Simulation summary

- AlFe5Si4 (010) (space group Immm): RPBE E_ads(H) from RPBE -0.11 eV, energy of adsorption of CH3 (GGA-RPBE) 1.02 eV, RPBE adsorption energy difference ΔE_H − ΔE_CH3 -1.13 eV
- Cd-doped CuGaS2 (10^20.5 cm⁻³) grown at 900 °C with an anion share of 1 and a Cu share of 1: VASP (PBEsol with hybrid band edges) log₁₀ of the hole density in cm⁻³ 16.94, base-10 logarithm of the equilibrium solubility in cm⁻³ 20.77, solute supersaturation Δμ -0.0699 eV
- Al4BaLiNO6 (space group P6_3mc): r²SCAN calculated Eg 5.64 eV
- Cl–Si–Si(O)–Br dimers at +1% strain: GGA-PBE energy cost of strain and steric crowding 1.00 eV per dimer, ionization energy (IE) 5.52 eV
- Ni2Pb2ScZr (space group I-42d): r²SCAN density ρ 9.26 g/cm³, cohesive energy 4.58 eV/atom, total DOS at the Fermi energy 0.73 per eV per atom
- Na4SiO4 (space group P-1): HSE calculated direct gap Eg^dir 5.13 eV
- RbNbO3 (rubidium niobate) (space group P-1): r2SCAN+rVV10 V/N 17.9 A^3/atom; vs measured: volume 17.24 Å³/atom (diffraction)
- B2NbO6Rb (space group Pmn2_1): r²SCAN electron polaron level below the CBM 1.37 eV, self-trapping energy of the electron polaron 0.38 eV, depth of the self-trapped electron level on Nb 1.37 eV
- AsFeZr (space group P-62m): r²SCAN highest magnetic moment on any atom 2.32 Bohr magnetons, saturation magnetization 0.00 T, magnitude of the spin polarisation of the Fermi-level density of states 0.0 %, E(lowest non-FM order) − E(FM) -108 meV per magnetic atom
- BaZrO3 (barium zirconate) (space group R-3): r2SCAN+rVV10 V/N 16.2 A^3/atom; vs measured: BaZrO3 (Pm-3m): volume 14.73 Å³/atom (diffraction)
- MnP-type rhodium germanide: r²SCAN net magnetic moment μ 0.00 Bohr magnetons per atom
- AsPa3Th (001) (space group I4/mmm): r²SCAN work function 2.76 eV